DFT results

compound, symmetry, case, theory, remark, result, lab value
Ti4Ru, I4/m, -, SevenNet-0 (machine-learned potential), -, lowest Γ-point phonon frequency excluding acoustic modes (imaginary reported as negative) 85.88 cm-1, -
orthorhombic Ag₂CdSnSSe₃, "Aem2, No. 39", -, PET-OMAD-S (machine-learned potential), -, bulk modulus B_0 51 GPa, -
rhombohedral MgSnH₆, "R3̄, No. 148", -, DFT (PBEsol), without LO-TO splitting, highest optical phonon frequency at Γ 1714 cm-1, -
monoclinic VTaO₄, "P2/c, No. 13", -, DFT (r2SCAN), -, polycrystalline shear modulus in the Voigt-Reuss-Hill approximation 85.39 GPa; polycrystalline Young's modulus (Hill) 226.9 GPa; largest local spin magnetic moment μ_spin 1.635 μB; VRH Poisson's ratio 0.329; longitudinal sound speed in the polycrystalline material 6.674 km s⁻¹; transverse wave speed c_T in a polycrystalline solid 3.370 km s⁻¹, -
cubic PbHg₃S₄, "P4̄3m, No. 215", -, DFT (LDA), without LO-TO splitting, highest optical phonon frequency at Γ 289 cm-1, -
monoclinic C₂N₄O₄S₃, "C2/c, No. 15", -, rVV10, -, cell volume per atom 15 Å^3/atom, "volume 15.61 Å³/atom (293 K, diffraction)"
trigonal CsCdCoH₆, "P312, No. 149", pressurized to 6 GPa, hybrid DFT (HSE06), -, theoretical bandgap energy 3.4 eV, -
orthorhombic Sb₂O₂Se, "Immm, No. 71", pressurized to 2 GPa, MS2, -, theoretical bandgap energy 0.0 eV, -
HfPtIn5, P4/mmm, -, hybrid DFT (HSE06), -, theoretical bandgap energy 0.0 eV, -
Y3Au2Ag3, P-62m, -, SevenNet-l3i5 (machine-learned potential), without LO-TO splitting, highest optical phonon frequency at Γ 180 cm-1, -
rhombohedral RbBrF₆, "R3̄m, No. 166", constrained to the CsBrF₆ lattice, DFT (PBEsol), -, average distance from each atom to its closest neighbor 2.058 angstrom, -
monoclinic ZrV₃O₈, "Cm, No. 8", -, MACE-MPA-0 (machine-learned potential), -, bulk modulus B_0 133 GPa, -
NiAl2, C2/m, -0.75% biaxial strain in the (100) plane, DFT (LDA), -, cell volume per atom 13 Å^3/atom, -
monoclinic BaLaNiSbO₆, "Cm, No. 8", pressurized to 2 GPa, hybrid DFT (HSE06), -, maximum distance from Sb to its first-shell neighbors 1.993 angstrom; ΔV/V_0 -1.315 %, -
hexagonal ScTaPt₄Ga₂, "P6̄m2, No. 187", constrained to the ScTaNi₄Ga₂ lattice, hybrid DFT (HSE06), -, DOS within ~0.2 eV of E_F 0.292 states/eV per atom, -
rhombohedral ZnO, "R3m, No. 160", -, PBEsol+D3, -, harmonic mean of the directional hole effective masses 0.424 m_0, "ZnO (wurtzite, P63mc): hole mass 0.59 m_e (single value)"
tetragonal ScTaCo, "P4/nbm, No. 125", -, DFT (PBEsol), -, cell volume per atom 16 Å^3/atom, -
CO₂-III, -, pressurized to 0.5 GPa, HSE06+D3, -, electron band mass 0.70 m_0, -
orthorhombic TaNi₃, -, uniaxial strain ∥ [100]: +2%, EAM (force field), -, strain energy 3.674 meV/atom; axial stress under uniaxial loading (tensile positive) 5.037 GPa, -
monoclinic C₃₀H₁₀F₆N₂O₄S₂, "P2₁/c, No. 14", pressurized to 2 GPa, HSE06+D3(BJ), -, cell volume per atom 10 Å^3/atom, "C30H10F6N2O4S2 (P21/c) at ambient pressure: volume 11.15 Å³/atom (296 K, diffraction)"
InGaMgO4, R3m, -, DFT (PBEsol), -, formation enthalpy -2.1 eV/atom, -
CuAl2-type FeGe₂, -, strained +4.5% in shear between [110] and [001], DFT (LDA), -, DOS within ~0.2 eV of E_F 0.598 states/eV per atom; spin polarization near E_F -35.35 %; largest local spin magnetic moment μ_spin 1.039 μB, unstrained FeGe2 (I4/mcm): ordered moment 1.2 μB (for Fe)
rhombohedral Pd₄Ni, "R3̄m, No. 166", moments aligned ferromagnetically, DFT (PBEsol), -, cell volume per atom 14 Å^3/atom, -
AlGaS2Se, Cmc21, +1.6% biaxial strain in the (010) plane, PBEsol+D3(BJ), -, harmonic mean of the directional hole effective masses 0.784 m_0, -
cubic LiPt₂, "Fd3̄m, No. 227", -, hybrid DFT (HSE06), -, theoretical bandgap energy 0.0 eV, -
rhombohedral NpB₂Si, "R3̄m, No. 166", -, PBEsol+SOC, -, magnetization M 0.7 μB per atom, -
tetragonal HfFe₄Al₈, "I4/mmm, No. 139", pressurized to 7.5 GPa, DFT (PBEsol), -, lattice constant a 8.362 angstrom; lattice constant c 4.847 angstrom; crystallographic density D_x 6.052 g/cm3; average distance from each atom to its closest neighbor 2.490 angstrom; minimum first-shell coordination distance d_min of Al 2.433 angstrom; maximum distance from Al to its first-shell neighbors 3.085 angstrom, -
monoclinic MoWAl₆, "C2/m, No. 12", -, vdW-DF-C09, -, DOS within ~0.2 eV of E_F 0.648 states/eV per atom; spin polarization near E_F -1.73 %; largest local spin magnetic moment μ_spin 0.209 μB, -
D024 TiPt3, P63/mmc, +1% biaxial strain in the (0001) plane, MEAM (force field), -, cell volume per atom 15 Å^3/atom, unstrained TiPt3 (P-3m1): volume 14.61 Å³/atom (diffraction)
cubic TaCo₂, "Fd3̄m, No. 227", uniaxial strain ∥ [111]: -3%, hybrid DFT (HSE06), -, theoretical bandgap energy 0.0 eV, -
rhombohedral MgTi₃Ru₄, "R3̄m, No. 166", -, DFT (r2SCAN), -, lattice constant a 4.349 angstrom; lattice constant c 21.12 angstrom; crystallographic density D_x 8.240 g/cm3; average distance from each atom to its closest neighbor 2.612 angstrom; minimum first-shell coordination distance d_min of Ru 2.561 angstrom; maximum distance from Ru to its first-shell neighbors 3.048 angstrom, -
tetragonal Hg₂SnGeP₄, "I4̄, No. 82", -, MACE-MPA-0 (machine-learned potential), -, lowest Γ-point phonon frequency excluding acoustic modes (imaginary reported as negative) 26.49 cm-1, -